First-principles data

Task: estimate the HSE06+D3(BJ) result for orthorhombic C$_7$Br$_9$N (Fdd2).
Answer: calculated bandgap 4.01 eV

Task: estimate the LDA result for hexagonal ordered Sc$_{0.75}$Ga$_{0.25}$N (P-6m2).
Answer: calculated bandgap 1.25 eV

Task: estimate the HSE03 result for triclinic HfTiZr$_2$O$_2$ (P1) (at a pressure of 1.5 GPa).
Answer: calculated bandgap 0.00 eV

Q: What does HSE06 give for rhombohedral Sc$_2$AlCo$_3$ (R-3m) (remark: doubtful: it relaxed to a cell whose proportions differ from the given one's by over 8%)?
A: The calculated bandgap is 0.00 eV.

Q: What does HSE06 give for Mn3FeGe2F12 (C2) (on the lattice of Mn3FeSn2F12)?
A: The calculated bandgap is 3.97 eV.

Q: What does r2SCAN give for orthorhombic Co$_5$Pb (Cmmm) (without spin polarization)?
A: The calculated bandgap is 0.00 eV.

Q: What does PBEsol give for cubic VPt$_3$ (Pm-3m) (at a pressure of 3 GPa)?
A: The calculated bandgap is 0.00 eV.

Task: estimate the HSE06 result for BaAg2SiSe2Te2 (Fmm2) (+2% uniaxial strain along [001]).
Answer: calculated bandgap 1.36 eV

Q: What does HSE06 give for rhombohedral Sn$_5$SSe$_3$Te (R3m)?
A: The calculated bandgap is 0.33 eV.

Measurements on FePd3 (Pm-3m) find a band gap of 0 eV (a metal, no gap).
Task: estimate the LDA (VWN) result for orthorhombic FePd$_3$ (Pmmn) (moments alternating up-down-up-down).
Answer: calculated bandgap 0.00 eV

Task: estimate the HSE06 result for tetragonal Pd$_5$Mn$_2$Sb (I4/mmm) (remark: not the ground state).
Answer: calculated bandgap 0.00 eV

Q: What does HSE06+D3(BJ) give for rhombohedral lutetium(III) selenide (Lu$_2$Se$_3$) (R-3m) (lattice parameters set to Lu$_2$S$_3$ values)?
A: The calculated bandgap is 1.83 eV.

Task: estimate the optB88-vdW result for tetragonal Ti$_8$Ru$_3$Ag (P4/mmm).
Answer: calculated bandgap 0.00 eV

Q: What does PBE0 give for rhombohedral CaPbTl$_2$Se$_2$I$_2$ (R3m)?
A: The calculated bandgap is 2.24 eV.

Task: estimate the r2SCAN result for rhombohedral ordered HgS$_{0.25}$Te$_{0.75}$ (R3m).
Answer: calculated bandgap 0.00 eV

When TiO2 (Pbca) is measured, the band gap is 3.2 eV (brookite, direct).
Task: estimate the mBJ result for brookite titanium dioxide (Pbca).
Answer: calculated bandgap 3.26 eV

Q: What does HSE06+D3(BJ) give for orthorhombic silicon monosulfide (SiS) (Imma)?
A: The calculated bandgap is 0.96 eV.

Task: estimate the WC result for orthorhombic Ag$_2$SbScSe$_4$ (Ama2).
Answer: calculated bandgap 0.30 eV

Q: What does HSE06 give for monoclinic Ti$_2$N$_2$O (C2/m)?
A: The calculated bandgap is 2.19 eV.

Task: estimate the HSE06 result for triclinic ordered Ta$_{1.5}$Nb$_{0.5}$O$_5$ (P1) (uniaxial strain ε = -3% along [100]).
Answer: calculated bandgap 4.34 eV

Q: What does WC give for CuIn2PSe2 (I-4m2)?
A: The calculated bandgap is 0.00 eV.

Q: What does LDA give for orthorhombic Y$_3$NbO$_7$ (Pnma)?
A: The calculated bandgap is 3.06 eV.

In experiments on LaAlO3 (R-3c), the band gap is 5.6 eV (single crystal, optical measurement).
Task: estimate the r2SCAN0 result for rhombohedral LAO.
Answer: calculated bandgap 6.63 eV

As measured, unstrained SiC (phase not stated) has a band gap of 2.3 eV (298 K, one of two polymorphs).
Q: What does mBJ give for trigonal silicon carbide (SiC) (P3m1) (uniaxial strain ε = +2% along [1-100])?
A: The calculated bandgap is 2.57 eV.